crystal; space group; system; experiment; theory; result
NbPdTe2; P21/c; scheme: MBD-FI, parts: layers; -; HSE06+MBD-FI (on r2SCAN+rVV10's structures); HSE06 exfoliation energy per unit area with many-body dispersion (MBD-FI) 28.8 meV/Å²
SrMgZr7O16; P1; -; -; LDA; E_form -3.66 eV per atom
Ca8HfSn15O40; Cm; -; -; HSE06; E_form -2.08 eV per atom
Ba4Zr3O10; I4/mmm; -; -; HSE06; total magnetic moment per atom 0.00 μ_B/atom
CoIr2; Immm; dilute Ga impurity; -; r2SCAN; "solution enthalpy ΔH_sol of gallium -0.66 eV; enthalpy of dissolution per Ga atom at saturation 0.20 eV; misfit volume of Ga -0.1 Å3"
Hf5AlPb2; I4/mcm; -; -; r2SCAN; total magnetic moment per atom 0.00 μ_B/atom
B4C; Cm; gap: HSE06, wavelength: 589, thickness: 500; -; r2SCAN with independent particles and HSE06's gap; "spread in the absorption edge across light polarizations 0.14 eV; abs. coeff. (589 nm) 0.00 per μm; theoretical maximum solar cell efficiency for a film 500 nm thick 0.0 %; independent-particle electronic dielectric constant 6.64; constringence 27.4"
GeSe; Cmcm; -; GeSe (Pnma): smallest direct gap = 1.15 eV (single crystal, room-temperature absorption); HSE06; calculated smallest direct band-gap energy E_g,dir 1.16 eV